| formula | symmetry | system | experiment | theory | remark | result |
|---|---|---|---|---|---|---|
| simple cubic Sb | - | - | - | DFT-PBEsol | - | density of states within about 0.2 eV of the Fermi level 0.474 states/eV per atom; mean Fermi velocity 16.02 10⁵ m/s |
| tetragonal ordered Na0.5Li0.5CuSe | P4mm | +1.5% uniaxial strain along [001] | - | DFT-r2SCAN | - | calculated band gap 0.9 eV |
| cubic BaMoO3 | - | at 2 GPa | BaMoO3 (cubic perovskite, Pm-3m) at ambient pressure: a = 4.04 Å, density = 7.08 g/cm³ (theoretical density) | DFT-PBEsol | - | lattice constant a 3.998 Å; density 7.309 g/cm³; mean distance to the nearest neighbour 2.165 Å; shortest distance from Ba to its first shell of neighbours 2.827 Å; longest distance from Ba to its first shell of neighbours 2.827 Å; change in volume -0.986 % |
| rhombohedral ordered GaTe0.5S0.5 | R-3m | - | - | DFT-PBE | - | bulk modulus 54 GPa |
| η2-AlCu | - | started as C2/m | density = 5.31 g/cm³ (η) | DFT-PBEsol | - | density 5.511 g/cm³; mean distance to the nearest neighbour 2.447 Å; lattice constant a 11.96 Å; lattice constant b 4.058 Å; lattice constant c 6.833 Å; β of the conventional cell 124.7 ° |
| tetragonal HgPbTe2 | P4/mmm | - | - | DFT-PBEsol | - | density 9.075 g/cm³; mean distance to the nearest neighbour 3.109 Å; lattice constant a 4.417 Å; lattice constant c 6.219 Å; mean distance from the Te site to its 6 nearest neighbours 3.119 Å |
| monoclinic Ga3Al5N3As5 | Cm | - | - | PET-OMat-S (machine-learned potential) | - | volume 19 Å³ per atom |
| orthorhombic In5GaN6 | Pmm2 | +4.5% biaxial strain in the (001) plane, other dimensions held | - | r²SCAN+D3(BJ)+SOC | - | calculated band gap 0.0 eV |
| Pt | - | - | volume = 15.09 Å³/atom (diffraction) | GFN1-xTB (tight binding) | - | volume 17 Å³ per atom |
| cubic CaY | Pm-3m | - | - | DFT-r2SCAN | - | density of states within about 0.2 eV of the Fermi level 1.640 states/eV per atom; mean Fermi velocity 2.305 10⁵ m/s |
| tetragonal ordered AlP0.25Sb0.75 | P-4m2 | +3% shear strain between [001] and [110] | - | PET-MAD-S 1.6 (machine-learned potential) | - | lowest optical phonon at the zone centre (negative if imaginary) 60.84 cm⁻¹ |
| cubic Zr4C3N | Pm-3m | on the lattice of Ti4C3N | - | DFT-r2SCAN | - | density of states within about 0.2 eV of the Fermi level 0.167 states/eV per atom; shear modulus (Hill average) 295.0 GPa; Young's modulus (Hill average) 759.2 GPa; elastic constant C11 1271 GPa; elastic constant C12 254.2 GPa; elastic constant C44 201.6 GPa |
| LaLuAl2O6 | R32 | - | - | DFT (LDA) | - | volume 10 Å³ per atom |
| ordered MoS1.5Se0.5 | - | two-dimensional (2D) nanosheet | - | DFT-r2SCAN | doubtful | ionization potential 5.7 eV |
| trigonal ordered Sn0.125Si0.875 | P3m1 | +1% biaxial strain in the (0001) plane | - | GFN1-xTB (tight binding) | - | energy relative to the unstrained cell 2.002 meV/atom; mean in-plane stress, positive in tension 1.484 GPa |
| triclinic CuV2O6 | P-1 | -0.75% biaxial strain in the (010) plane | - | DFT-PBEsol | - | volume 12 Å³ per atom |